Simulation summary

In experiments on In2O3 (Ia-3), the ionisation energy is 8.15 eV. DFT (PBEsol) gives the (0001) surface of corundum-type In2O3 (space group R-3c) (4.8 Å film) an IP of 5.67 eV.

revPBE+D3(BJ) gives the (001) surface of AlPO4 (space group P21) (4.5 Å film) an IP of 8.19 eV.

HSE06 hybrid DFT gives a nanosheet of ordered GeS₀.₅Se₀.₅ an IP of 4.92 eV.

When the (110) surface of GaAs (F-43m) is measured, the ionisation energy is 5.56 eV ((110) face). HSE06 hybrid DFT gives the (110) face of zinc-blende gallium(III) arsenide (4.0 Å film) an IP of 5.65 eV.

DFT (PBE) predicts that the (100) face of ordered Mg₀.₄Zn₀.₆O (space group C2/m, No. 12) (10.2 Å film) has an IP of 5.15 eV.

HSE06@PBE predicts that the (110) face of InGaAlP₃ (space group C222₁, No. 20) (5.3 Å film) has an IP of 4.97 eV.

DFT (PBE) predicts that the (100) surface of Cd2Hg3SeTe4 (space group Imm2) (9.1 Å film) has an IP of 5.18 eV.

HSE06 hybrid DFT gives a nanosheet of GeSb₂Se₂Te₂ (space group R3m, No. 160) (1 layer) (remark: doubtful) an IP of 6.13 eV.

DFT (PBEsol) predicts that the (010) surface of InGa3AsPSb2 (space group Cm) (8.4 Å film) has an IP of 4.84 eV.

LAK gives the (010) face of ordered Sc₀.₅Al₀.₅N (space group C2/m, No. 12) (7.6 Å film) an IP of 4.00 eV.

DFT-LDA gives a sheet of InI (space group Cmcm) (1 layer) an IP of 5.09 eV.

DFT-LDA gives the (112̄0) face of ordered Cd₀.₅Zn₀.₅S (space group R3m, No. 160) (7.9 Å film) an IP of 6.19 eV.

DFT-LDA predicts that the (001) face of β-sodium tetrathioantimonate (14.2 Å film) has an IP of 6.19 eV.

HSE06@PBE predicts that the (112̄0) face of ordered Ga₀.₅Al₀.₅N (space group P3m1, No. 156) (4.8 Å film) has an IP of 6.31 eV.

When ZnSe (phase not stated) is measured, the ionisation energy is 6.82 eV (photothreshold). DFT-LDA predicts that a nanosheet of zinc(II) selenide (ZnSe) (space group P4/nmm, No. 129) (2 layers) has an IP of 5.96 eV.

DFT-LDA predicts that a nanosheet of CdTeMoO₆ (space group P4̄2₁m, No. 113) (2 layers) has an IP of 8.14 eV.